Simulation summary

## lithium persulfide (space group P6_3/mmc, No. 194)
rSCAN results
computed energy band gap: 1.3 eV

## CrReS6 (space group P4/m, No. 83), at p = 10 GPa
DFT (PBEsol) results
DOS within ~0.2 eV of E_F: 0.415 states/eV per atom

## Hf3Cu4Ge2 (space group P-62m), +1.2% uniaxial strain along [11-20]
r2SCAN meta-GGA results
volume per atom: 15 Å3/atom

## beta-silicon nitride (space group P6_3/m, No. 176)
WC results
hole eff. mass (directional harmonic avg.): 1.002 m0

## PbSb2O6 (space group P-31m), +0.8% biaxial strain in the (10-10) plane
DFT (PBEsol) results
computed energy band gap: 2.0 eV
measured: PbSb2O6 (P-31m): optical gap 3.54 eV (taking the edge as indirect, at an unstated temperature, by diffuse reflectance, on a powder)

## GeSn2N4 (space group I-42d, No. 122), at p = 8 GPa
DFT (PBE) results
remark: without LO-TO splitting
maximum zone-center phonon frequency (no LO-TO splitting): 753 cm^-1

## gallium orthophosphate (space group I-4, No. 82), [110] axis strained uniaxially by +1.2%
r2SCAN meta-GGA results
remark: doubtful
hole eff. mass (directional harmonic avg.): 4.712 m0

## Ti2CdSi (space group I4/mmm)
PET-OMAD-S (machine-learned potential) results
ΔH_f: -0.3 eV/atom

## GeSi2O6 (space group C222)
DFT (PBEsol) results
volume per atom: 15 Å3/atom

## zirconium monobromide (space group R-3m, No. 166), (0001)-plane biaxial strain: +0.8%
r²SCAN+rVV10 results
remark: doubtful
DOS within ~0.2 eV of E_F: 0.160 states/eV per atom

## KMgNiO6I (space group P312), +1.2% biaxial strain in the (0001) plane
r2SCAN meta-GGA results
net magnetic moment μ: 0.2 Bohr magnetons per atom

## Ti3Ta3Ru4Cu2 (space group P-3m1, No. 164), (0001)-plane biaxial strain: +2.4%, cell clamped out of plane
PET-OMAD-S (machine-learned potential) results
strain-induced change in total energy: 22.69 meV per atom
mean in-plane normal stress in the tension-positive convention: 9.767 GPa

## ordered CdSe0.8Te0.2 (space group I-4m2, No. 119), keeping the Hg5Se4Te lattice
HSE06 hybrid DFT results
computed energy band gap: 1.3 eV
measured: CdSe0.8Te0.2 (alloy, P63mc): band gap 1.56 eV (film, optical absorption)

## InGa4AlN6 (space group P3m1, No. 156), [0001] axis strained uniaxially by -2%
DFT (PBEsol) results
volume per atom: 12 Å3/atom

## ordered PtGe0.5Si0.5 (space group P4/mmm, No. 123)
DFT (PBE) results
theoretical density: 12.82 g/cm^3
mean nearest-neighbor separation: 2.667 angstrom
cell parameter a: 2.989 angstrom
c: 7.118 angstrom
⟨d_NN⟩ (Pt site, 13-fold coordination): 2.850 angstrom

## zinc-blende aluminum arsenide
MS2 results
electron effective mass: 0.32 m0
measured: electron mass 0.35 m_e (zincblende, X minimum)

## Cs2LiYCl6 (space group P4/mmm), P4/mmm order with 67% unlike pairs
DFT (PBEsol) results
energy difference ΔE with respect to the Fm-3m ordered configuration: 42.28 meV per atom

## lithium peroxide (space group P4_2/mmc, No. 131)
r²SCAN+rVV10 results
remark: doubtful: it includes the strain energy of another functional's geometry
ΔH_f: -1.2 eV/atom
measured: LiO (P63/mmc): formation enthalpy -1.643 eV/atom (298 K, Kubaschewski thermochemical tables)

## ordered Ta0.2Nb0.8C (space group R-3m, No. 166), (0001)-plane biaxial strain: +1.5%
DFT (PBE) results
volume per atom: 11 Å3/atom

## K2TaNbO6 (space group P4mm)
PBE0@PBE results
computed minimum vertical band gap: 4.951 eV

## Cs3As5O9 (space group P31m, No. 157)
DFT (PBEsol) results
volume per atom: 22 Å3/atom
measured: volume 21.95 Å³/atom (diffraction)

## Sr3TiRuO7 (space group I4mm, No. 107), (110)-plane biaxial strain: -3%
SevenNet-l3i5 (machine-learned potential) results
volume per atom: 13 Å3/atom

## 4H-silicon carbide, (0001)-plane biaxial strain: -0.75%
DFT (PBE) results
strain-induced change in total energy: 2.194 meV per atom
mean in-plane normal stress in the tension-positive convention: -4.476 GPa

## Sr2ZrTiO6 (space group Fm-3m), on the lattice of Ba2ZrTiO6
HSEsol results
computed minimum vertical band gap: 3.661 eV

## SnGe2SiO8 (space group C2), +3% biaxial strain in the (100) plane
DFT (PBEsol) results
longest Ge–X distance (X = first-shell neighbor): 1.759 angstrom
strain perpendicular to the (100) plane: -1.380 %

## rutile tungsten dioxide (space group P4_2/mnm, No. 136)
DFT (PBEsol) results
elastic tensor component C33: 544.8 GPa
elastic tensor component C44: 156.5 GPa
Poisson's ratio (Voigt–Reuss–Hill average): 0.283

## CuZn (space group R-3m, No. 166), (0001)-plane biaxial strain: +2.25%
PW91 results
DOS within ~0.2 eV of E_F: 0.275 states/eV per atom

## cassiterite (stannic oxide), (110)-plane biaxial strain: +2%
r2SCAN meta-GGA results
remark: without LO-TO splitting
maximum zone-center phonon frequency (no LO-TO splitting): 735 cm^-1
measured: unstrained SnO2 (rutile, P42/mnm): highest zone-centre phonon 777 cm⁻¹ (single crystal, B2g mode)

## indium monotelluride, free-standing 2D crystal, keeping the InSe lattice
DFT-LDA results
lowest Γ-point phonon frequency excluding acoustic modes (imaginary reported as negative): 30.67 cm^-1

## SnSi5 (space group P3m1, No. 156), under +2.4% shear between [0001] and [11-20]
r2SCAN meta-GGA results
mean nearest-neighbor separation: 2.384 angstrom
shortest Sn–X distance (X in the first shell): 2.501 angstrom
longest Sn–X distance (X = first-shell neighbor): 2.597 angstrom

## spinel zinc gallate (space group Fd-3m, No. 227), [111] axis strained uniaxially by +1%
DFT (PBEsol) results
volume per atom: 10 Å3/atom

## TiSe2O6 (space group P2_1/c, No. 14), (100)-plane biaxial strain: -1.5%
DFT (PBE) results
lowest Γ-point phonon frequency excluding acoustic modes (imaginary reported as negative): 28.59 cm^-1